DFT results

| Crystal | Space group | System | experiment | Functional | Remark | Result |
|---|---|---|---|---|---|---|
| Fe3Ga3N4Cl4 | Imm2, No. 44 | +2.4% equibiaxial strain in (001), other strain components zero | - | PBEsol | - | average nearest-neighbor distance 2.060 angstrom; minimum first-shell coordination distance d_min of N 1.917 angstrom; distance from N to its farthest first-shell neighbor 2.055 angstrom |
| GeSi3C3Sn | Pmm2, No. 25 | -1.5% strain applied along the [100] axis | - | PBE | - | volume 13.7 Å3/atom |
| Fe | Fm-3m, No. 225 | - | volume 11.58 Å³/atom (diffraction) | PBEsol | doubtful | volume 9.9 Å3/atom |
| PtNi3GeSi3 | Pm | +1.5% uniaxial strain along [100] | - | LDA | - | volume 12.8 Å3/atom |
| Ta3Nb3C4 | P3m1, No. 156 | - | - | MACE-MPA-0 (machine-learned potential) | - | stiffness matrix element C11 424.6 GPa; stiffness matrix element C12 242.7 GPa; stiffness matrix element C13 185.5 GPa; stiffness matrix element C33 449.6 GPa; stiffness matrix element C44 -390.6 GPa |
| L12 LuAl3 | Pm-3m, No. 221 | - | - | LDA | doubtful | average Fermi velocity 7.592 10⁵ m/s |
| Be5Hf | P6/mmm, No. 191 | - | - | PBEsol | - | density of states within about 0.2 eV of the Fermi energy 0.228 states/eV per atom; Drude plasma energy ħω_p averaged over directions 3.692 eV; Drude ħω_p (ab-plane component) 3.693 eV; ħω_p,c 3.692 eV; bulk resistivity × MFP, directional mean 18.24 10⁻¹⁶ Ω m²; basal-plane resistivity scaling figure of merit (ρ0λ) 17.23 10⁻¹⁶ Ω m² |
| ZnSn3O4 | Pmm2, No. 25 | - | - | r2SCAN+D3(BJ) | - | volume 17.0 Å3/atom |
| ScInGa2O6 | R3, No. 146 | - | - | LDA | - | volume 10.6 Å3/atom |
| LaTaO4 | P-4m2 | - | - | PBE | - | hole conductivity effective mass (directional harmonic mean) 3.156 m0 |
| Li2SiO3 | Cmc21, No. 36 | - | formation enthalpy -1648.1 kJ/mol (298 K) | PBE | - | formation energy -2.54 eV atom⁻¹ |
| NbTa3Si4 | Pmmm, No. 47 | - | - | LAK | - | density of states within about 0.2 eV of the Fermi energy 0.344 states/eV per atom |
| SnGe3Te4 | Cm, No. 8 | - | - | LDA | - | volume 27.5 Å3/atom |
| HfZr2TaMo2 | Imm2, No. 44 | +3% biaxial strain parallel to (001) | - | PBEsol | - | lattice parameter a 5.385 angstrom; b-axis lattice constant 5.904 angstrom; cell parameter along the c axis 7.344 angstrom; density ρ 10.44 g/cc; average nearest-neighbor distance 2.798 angstrom; minimum first-shell coordination distance d_min of Zr 2.704 angstrom |
| AgO4I | I-42m | +0.5% biaxial strain in the (001) plane | - | SCAN | - | computed min. direct gap 0.864 eV |
| ScBiSb2S6 | - | sheet | - | PBEsol | - | average electron effective mass 0.25 m0 |
| Al3As2Sb | P3m1, No. 156 | - | - | HSEsol | - | computed min. direct gap 1.424 eV |
| CaSe2 | I4/mmm, No. 139 | +2% strain applied along the [001] axis | - | rVV10 | - | volume 27.4 Å3/atom |
| Ti3Ru2Al3 | Pmm2 | -0.8% uniaxial strain along [100] | - | PET-OMat-S (machine-learned potential) | - | volume 15.1 Å3/atom |
| HfSiO4 | Fmmm | - | HfSiO4 (I41/amd): volume 10.73 Å³/atom (diffraction) | PBEsol | - | volume 23.9 Å3/atom |
| thortveitite-type In2Ge2O7 | C2/m | +2.4% uniaxial strain along [001] | unstrained In2Ge2O7 (C2/m): volume 12.73 Å³/atom (300 K, diffraction) | r2SCAN | - | volume 13.1 Å3/atom |
| Hf2TiVN4 | Cmmm, No. 65 | - | - | PBEsol | - | volume 10.3 Å3/atom |
| CuAlTe2 | - | sheet, +1.5% uniaxial strain in its plane, at right angles to a shortest lattice vector | - | PW91 | doubtful | uniaxial stress (tension positive) 0.818 N/m |
| BaSnP2O8 | C2/m | +2.4% uniaxial strain along [001], other dimensions held | - | PBEsol | - | elastic strain energy 3.156 meV per atom; uniaxial tensile stress (negative in compression) 2.932 GPa |